First-principles data

[DFT (r2SCAN)] Ru2Si [I4/mmm]: formation energy = -0.37 eV per atom
[r2SCAN+rVV10] Ta2Se [P4/nmm]: calculated band gap = 0.00 eV [measured: band gap 0 eV (a metal, no gap)]
[DFT (r2SCAN)] ScAsO4 [I41/a]: density = 4.93 g/cm³, energy above competing phases = 10 meV/atom, cohesive energy = 5.51 eV/atom
[DFT (r2SCAN)] AgCuS [P63/mmc]: formation energy = -0.12 eV per atom